Simulation summary

orthorhombic CaNaO$_{4}$P (#63) / r²SCAN+U / atomic volume: 13 Å^3/atom [observed: CaNaO4P (Pna21): volume = 12.04 Å³/atom (diffraction)]
HfZrOsPdSb2 (Pmm2) / r²SCAN / elastic shear modulus: 67 GPa / modulus of elasticity: 175 GPa
RbTlAl2O4 (Pbca), temperature: 300 / Boltzmann equation in PET-MAD, on a structure that the potential relaxed and DFT didn't / average κ$_{L}$ at 300 K (MLIP, BTE): 1.70 W/(m K) / largest eigenvalue of the κ$_{l}$ tensor at 300 K (MLIP + BTE): 1.87 W/(m K) / phonon thermal conductivity κ$_{ph}$ in the direction where it is lowest, from the Boltzmann equation with an ML potential at 300 K: 1.52 W/(m K) / MLIP-based Boltzmann-transport lattice thermal conductivity anisotropy (highest/lowest direction) at 300 K: 1.23 / isotropic average of κ$_{l}$ at 300 K in the absence of isotopic disorder (MLFF-based Boltzmann transport calculation): 1.70 W/(m K) / mean ratio of phonon linewidth to phonon frequency at 300 K from the Boltzmann equation with MLIP force constants: 5.18 %
triclinic lithium molybdenum oxide LiMoO$_{2}$ (#2), temperature: 900, bands: hse06, carriers: holes, doping: 19 / r²SCAN's bands fitted to HSE06's (with spin-orbit coupling) / HSE06+SOC band gap of the bands used: 1.79 eV